DFT results

ilmenite-type zinc metatitanate by r²SCAN -> lattice parameter a 5.071 angstrom, length of lattice vector c 13.87 angstrom, density ρ 5.199 g cm⁻³, mean distance to the closest neighbouring atom 1.900 angstrom; vs measured: a = 5.08, c = 13.933 Å (ilmenite), density 5.16 g/cm³
MgZrRhCu (F-43m, #216) by PBEsol -> average volume per atom 16.0 Å³ per atom
Ti5Ru (P4/mmm, #123) by HSE06 -> bulk modulus B 144 GPa
Ta (tantalum metal) (Pm-3n, #223) by HSE06 -> average volume per atom 18.5 Å³ per atom; vs measured: Ta (P-421m): volume 18.44 Å³/atom (295 K, diffraction)
NaSrLaBr6 (P3, #143) by PBEsol (remark: doubtful) -> hole effective mass (harmonic mean over directions) 0.911 m_e
Y2CN2O2 (P63/mmc) by PBEsol -> computed E_g^dir 3.903 eV
Heusler Ni2ZnGe by MACE-MPA-0 (machine-learned potential) -> average volume per atom 12.4 Å³ per atom
NaBaLaCl6 (P3, #143) by HSE06 -> density ρ 3.581 g cm⁻³, mean distance to the closest neighbouring atom 2.948 angstrom, lattice parameter a 7.724 angstrom, length of lattice vector c 4.595 angstrom, average distance from the Cl site to its first coordination shell 3.273 angstrom